DFT results

RbLiMoO4 in P31c, on the lattice of RbLiCrO4 by RS-DDH → computed direct gap E_g,dir 7.972 eV
thiourea (CH₄N₂S) in Pnma, at 6 GPa by rVV10 → computed direct gap E_g,dir 2.874 eV
ilmenite-type GeMgO₃ in R3̄, -0.5% uniaxial strain along [0001] by r2SCAN → computed direct gap E_g,dir 4.913 eV [measured: unstrained GeMgO3 (Pbca): optical gap = 5.68 eV (polycrystal, 295 K, diffuse reflectance)]
2H-Te₂W, +1.5% uniaxial strain along [11-20], other dimensions held by MN12-SX → computed direct gap E_g,dir 1.264 eV, median energy of optical transitions 3.924 eV
COS in R3m, +2% biaxial strain in the (10-10) plane by rev-vdW-DF2 → computed direct gap E_g,dir 4.670 eV
trigonal STeTi in P3m1, +3.6% biaxial strain in the (0001) plane by HSE03 (remark: doubtful: the gap is so narrow that the bands may be crossed or inverted) → computed direct gap E_g,dir 0.314 eV
tetragonal ordered CsO₄I₀.₅Br₀.₅ in I4̄m2 by LDA → computed direct gap E_g,dir 2.771 eV
scotlandite (O₃PbS), +3.6% shear strain between [010] and [100] by LAK → computed direct gap E_g,dir 3.834 eV
orthorhombic C₆H₁₈AlCl₃N₂ in Pnma, -1% uniaxial strain along [100] by r2SCAN+D3(BJ) → computed direct gap E_g,dir 6.698 eV
TiSnS2Se2 in P-3m1 by rev-vdW-DF2 (remark: doubtful: the gap is so narrow that the bands may be crossed or inverted) → computed direct gap E_g,dir 0.231 eV
27R-CSi in R3m by HSE06 → computed direct gap E_g,dir 4.238 eV [measured: CSi (3C, F-43m): smallest direct gap = 6.0 eV (298 K)]
orthorhombic rubidium telluride (RbTe) in Pbam by r2SCAN → computed direct gap E_g,dir 1.220 eV
orthorhombic barium gold nitride (Ba₂AuN) in Cmcm, -2% biaxial strain in the (001) plane by HSE06 → computed direct gap E_g,dir 0.199 eV
trigonal lead indium aluminum fluoride (PbInAlF₆) in P312 by HSE06 → computed direct gap E_g,dir 4.269 eV
orthorhombic sodium gallium telluride (NaGaTe₂) in Cccm by r2SCAN → computed direct gap E_g,dir 0.831 eV
rhombohedral GePb₄S₂Se₃ in R3̄m, -1% biaxial strain in the (11-20) plane by HSE06 → computed direct gap E_g,dir 0.621 eV, E(ε) − E(0) 1.854 meV atom⁻¹, mean in-plane stress σ_∥ (positive = tensile) -1.129 GPa